Computed values

At the LDA level, beta-ZrNCl shows a calculated smallest direct gap of 2.080 eV. Measurements on ZrNCl (R-3m) find a smallest direct gap of 3.4 eV (at an unstated temperature, by optical absorption). At the GGA-PBE level, NbAsO₅ in P4/nmm (+1% [110] uniaxial strain) shows a calculated smallest direct gap of 3.133 eV. At the HSE level, MgZn3S2Se2 in P3m1 shows a calculated smallest direct gap of 2.564 eV. At the HSE06@PBE level, MoW₂O₉ in Cmmm (biaxially strained by -1.5% in the (010) plane) shows a calculated smallest direct gap of 2.621 eV. At the PW91 level, Ge₃Si in Cm shows a calculated smallest direct gap of 0.341 eV. At the AM05 level, Sb2GaP2As in Cm shows a calculated smallest direct gap of 0.516 eV. At the r²SCAN0 level, NiPtHf₂Ge₂ in P4̄m2 (biaxially strained by +2% in the (001) plane) shows a calculated smallest direct gap of 1.598 eV. At the HSE level, Sc₂BiLuO₆ in P4/mmm (using the LuBiAl₂O₆ cell parameters) shows a calculated smallest direct gap of 2.812 eV. According to HSE06@PBE, SiGe5N8 in Pm (-2% biaxial strain in the (010) plane) has a calculated smallest direct gap of 4.408 eV. According to HSE, In₃ScN₄ in Pm3̄m (biaxially strained by -4.5% in the (001) plane) has a calculated smallest direct gap of 2.385 eV. At the PBE0 level, ScSrLi₃Te₄ in P4̄3m shows a calculated smallest direct gap of 3.663 eV. At the rev-vdW-DF2 level, Sn₂SSe in Pmn2₁ shows a calculated smallest direct gap of 0.805 eV. According to HSE06@PBE, GaIn₃Se₂S₂ in P3m1 ((0001) biaxial strain, ε_∥ = -3%, ε_⊥ = 0) has a calculated smallest direct gap of 1.748 eV. At the GW (G0W0@PBE) level, AlBN₂ in R3m shows a calculated smallest direct gap of 5.525 eV. At the AM05 level, ZrGeO₄ in Pmn2₁ (biaxially strained by +3% in the (100) plane) shows a calculated smallest direct gap of 1.459 eV. At the HSE06@PBE level, ZrGa₂SrO₆ in R32 shows a calculated smallest direct gap of 5.112 eV.